Formula  Symmetry  Case  Theory  Remark  Calculated bandgap [eV]  experiment
InSb2Se4Br  C2/m  r2SCAN+rVV10 optimized structure  HLE17  -  1.43  band gap 1.35 eV (UV-vis diffuse reflectance)
Cs2CuNbSe4  Fddd  -  r2SCAN0  -  3.49  -
zinc-blende AlP  F-43m  -  RPBE  -  1.75  band gap 2.43 eV
rock-salt YbTe  -  -  vdW-DF2  -  0.00  band gap 1.75 eV (upper end of a quoted experimental range)
gamma-WO3  -  at the r²SCAN equilibrium geometry  LC-ωPBE  -  8.18  band gap 2.8 eV (n-type)
Cs3As  P6_3cm  -  HSE06+D3  -  0.76  -
orthorhombic perovskite NdScO3  -  -  hybrid DFT (HSE06)  4f levels left out  6.17  NdScO3 (Pnma): band gap 5.52 eV (film, ellipsometry)
NaLuS2  R-3m  at the r²SCAN equilibrium geometry  r2SCANh  -  3.30  -
double perovskite Sr2CaWO6  P2_1/c  at the r²SCAN equilibrium geometry  CAM-B3LYP  -  7.79  band gap 3.51 eV (double perovskite, powder, optical gap quoted from earlier work)
EuIn2As2  P6_3/mmc  -  r2SCANh  -  0.14  EuIn2As2 (P63/mmc): band gap 0.1 eV (doped, infrared interband onset)
K3Cu3Th2S7  Cmcm  -  hybrid DFT (HSE06)  -  2.43  optical gap 2.49 eV (at an unstated temperature, by optical spectroscopy)
Ba4Ru3O10  Cmce  -  hybrid DFT (HSE06)  -  1.64  -
antifluorite K2Te  -  r2SCAN+rVV10 optimized structure  QSGW with the vertex  -  4.34  -
tetragonal AgGaS2  -  at the r²SCAN equilibrium geometry  r2SCANh  -  2.22  band gap 2.67 eV
NaCl-type CsH  -  -  r2SCAN+D3  -  2.65  band gap 4.4 eV (at zero pressure)
scheelite-type CaMoO4  I41/a  on the r2SCAN structure  mBJ  -  4.10  band gap 4.5 eV (tetragonal scheelite, single crystal, optical absorption)
pseudobrookite MgTi2O5  -  at the r²SCAN equilibrium geometry  HSE06 with spin-orbit coupling  -  4.48  band gap 3.6 eV (298 K)
BaSi2O5  Pnma  -  B3LYP  -  6.77  -
antifluorite Na2Te  -  r2SCAN+rVV10 optimized structure  hybrid DFT (HSE06)  -  2.93  -
antifluorite Mg2Ge  Fm-3m  -  RPBE  -  0.21  band gap 0.57 eV (optical indirect gap)
tetragonal scheelite BiVO4  I4_1/a  -  vdW-DF2  -  2.22  -
NdN  Fm-3m  -  r2SCAN0  4f levels left out  1.43  -
yellow InCl  -  -  r2SCAN+D4  -  2.47  -
CrF3  R-3c  -  r2SCAN+D4  -  3.03  -